formula & symmetry & system & method & mean atomic volume [Å3/atom] & experimental value \\
\hline
TiCo2As2 & P-3m1 & +1.5% uniaxial strain along [1-100] & MACE-MPA-0 (machine-learned potential) & 15.1 & - \\
Nb$_{2}$Co$_{2}$GaBi intermetallic & I-42d, no. 122 & - & DFT-LDA & 16.4 & - \\
TaOF2 & P4/mmm & - & r²SCAN & 16.0 & - \\
copper dialuminide & I4/mmm, no. 139 & - & EAM (force field) & 15.2 & CuAl2 (I4/mcm): volume = 14.96 Å³/atom (diffraction) \\